Compound	Space group	System	Functional	Remark	Result	experiment
AgGaTe2	I-42d	-	CHGNet 0.3.0 (machine-learned potential)	doubtful: it relaxed to a cell whose proportions differ from the given one's by over 8%	cell volume per atom 31.0 A^3/atom	volume = 29.51 Å³/atom (diffraction)
alpha-As<sub>2</sub>Te<sub>3</sub>	-	-	B1WC	-	calculated smallest direct gap 1.041 eV	band gap = 1.0 eV (monoclinic, 0 K)
cubic TaTiBa<sub>2</sub>O<sub>6</sub>	Fm-3m	at 3 GPa	PET-OMAD-S (machine-learned potential)	-	cell volume per atom 12.9 A^3/atom	-
tetragonal Bi<sub>5</sub>InSr<sub>2</sub>	I4/mmm	started as I4/mmm	HSE03	-	calculated band gap E<sub>g</sub> 0.00 eV	-